{"compound": "orthorhombic Sc3CuO", "space_group": "Cmcm, orthorhombic", "method": "DFT (r2SCAN)", "Drude plasma energy [eV]": 2.4, "rms Fermi velocity √⟨v_F²⟩ [×10⁶ m/s]": 0.19, "ω_log [meV]": 20, "root-mean-square phonon energy ħω_2 weighted by electron–phonon coupling [meV]": 24, "electron-phonon coupling constant λ times mean square phonon energy [meV²]": 300, "phonon energy ħω where cumulative λ(ω) reaches λ/2 [meV]": 21}
{"compound": "C15 PuIr2", "method": "DFT-PBEsol", "plasma energy of the carriers of each spin [eV]": 1.6, "N(EF) per spin [per eV per atom]": 1.50, "electron–phonon coupling constant λ for each spin channel": 0.57, "λtr (each spin)": 0.61}
{"compound": "hexagonal Y3RhIn5", "space_group": "P-62m, hexagonal", "method": "DFT (r2SCAN)", "ħω_p,a [eV]": 3.2, "c-axis plasma frequency [eV]": 2.8}
{"compound": "Mo3B", "space_group": "Cmcm", "method": "DFT (r2SCAN)", "Drude plasma energy [eV]": 4.4, "rms Fermi velocity √⟨v_F²⟩ [×10⁶ m/s]": 0.39, "D(EF) including both spins [per eV per atom]": 0.63, "electron-phonon interaction constant λel-ph": 0.86, "transport e-ph coupling strength (λtr)": 0.85, "phonon energy at which the cumulative transport electron-phonon coupling reaches half its total [meV]": 19}
{"compound": "rhombohedral BaNi2Ga", "space_group": "R-3m, rhombohedral", "method": "DFT (r2SCAN)", "ħω_p,a [eV]": 4.4, "c-axis plasma frequency [eV]": 1.8}
{"compound": "ErNi4As2", "space_group": "P42/mnm", "method": "DFT (r2SCAN)", "Drude plasma energy [eV]": 2.9, "rms Fermi velocity √⟨v_F²⟩ [×10⁶ m/s]": 0.27, "D(EF) including both spins [per eV per atom]": 0.59, "electron-phonon interaction constant λel-ph": 0.25, "transport e-ph coupling strength (λtr)": 0.27, "phonon energy at which the cumulative transport electron-phonon coupling reaches half its total [meV]": 18}
{"compound": "cubic BaPtSi", "space_group": "P2_13, cubic", "method": "PBEsol + SOC", "Drude plasma energy [eV]": 2.2, "rms Fermi velocity √⟨v_F²⟩ [×10⁶ m/s]": 0.44, "D(EF) including both spins [per eV per atom]": 0.23, "electron-phonon interaction constant λel-ph": 0.19, "transport e-ph coupling strength (λtr)": 0.18, "phonon energy at which the cumulative transport electron-phonon coupling reaches half its total [meV]": 12}
{"compound": "tetragonal Nb5Ni4P4", "space_group": "I4/m, tetragonal", "method": "DFT (r2SCAN)", "Drude plasma energy [eV]": 2.4, "rms Fermi velocity √⟨v_F²⟩ [×10⁶ m/s]": 0.27, "D(EF) including both spins [per eV per atom]": 0.41, "electron-phonon interaction constant λel-ph": 0.28, "transport e-ph coupling strength (λtr)": 0.29, "phonon energy at which the cumulative transport electron-phonon coupling reaches half its total [meV]": 22}
{"compound": "orthorhombic dinickel silicide", "method": "DFT (r2SCAN)", "Drude plasma energy [eV]": 4.4, "rms Fermi velocity √⟨v_F²⟩ [×10⁶ m/s]": 0.39, "D(EF) including both spins [per eV per atom]": 0.53, "electron-phonon interaction constant λel-ph": 0.32, "transport e-ph coupling strength (λtr)": 0.34, "phonon energy at which the cumulative transport electron-phonon coupling reaches half its total [meV]": 19, "measured": "plasma energy = 2.4 eV (optical)"}
{"compound": "Ir3Ge7-type molybdenum antimonide", "method": "DFT (r2SCAN)", "Drude plasma energy [eV]": 2.4, "rms Fermi velocity √⟨v_F²⟩ [×10⁶ m/s]": 0.24, "ω_log [meV]": 10, "root-mean-square phonon energy ħω_2 weighted by electron–phonon coupling [meV]": 14, "electron-phonon coupling constant λ times mean square phonon energy [meV²]": 230, "phonon energy ħω where cumulative λ(ω) reaches λ/2 [meV]": 11}
{"compound": "orthorhombic niobium (Nb)", "space_group": "Cccm, orthorhombic", "method": "DFT (r2SCAN)", "Drude plasma energy [eV]": 5.3, "rms Fermi velocity √⟨v_F²⟩ [×10⁶ m/s]": 0.46, "D(EF) including both spins [per eV per atom]": 0.97, "electron-phonon interaction constant λel-ph": 0.90, "transport e-ph coupling strength (λtr)": 0.89, "phonon energy at which the cumulative transport electron-phonon coupling reaches half its total [meV]": 14, "measured": "Nb (Im-3m): plasma energy = 7.91 eV (from infrared Drude fit, optical); Nb (bcc, Im-3m): electron–phonon coupling constant = 1.04 (tunnelling, proximity electron tunneling spectroscopy)"}
{"compound": "La2Pd2Ag", "space_group": "P4/mbm", "method": "DFT (r2SCAN)", "ħω_p,a [eV]": 3.4, "c-axis plasma frequency [eV]": 3.7}
{"compound": "trigonal LiYCu2P2", "space_group": "P-3m1, trigonal", "method": "DFT (r2SCAN)", "ħω_p,a [eV]": 1.8, "c-axis plasma frequency [eV]": 1.9}
{"compound": "Sc2Ru12P7", "space_group": "P-6", "method": "DFT (r2SCAN)", "ħω_p,a [eV]": 1.4, "c-axis plasma frequency [eV]": 2.9}
{"compound": "orthorhombic FeAl3Si2", "space_group": "Pbcn, orthorhombic", "method": "DFT (r2SCAN)", "Drude plasma energy [eV]": 2.7, "rms Fermi velocity √⟨v_F²⟩ [×10⁶ m/s]": 0.37, "ω_log [meV]": 26, "root-mean-square phonon energy ħω_2 weighted by electron–phonon coupling [meV]": 30, "electron-phonon coupling constant λ times mean square phonon energy [meV²]": 470, "phonon energy ħω where cumulative λ(ω) reaches λ/2 [meV]": 26}
{"compound": "tetragonal ScPdPt2", "space_group": "P4/mmm, tetragonal", "method": "PBEsol + SOC", "ħω_p,a [eV]": 4.3, "c-axis plasma frequency [eV]": 4.1}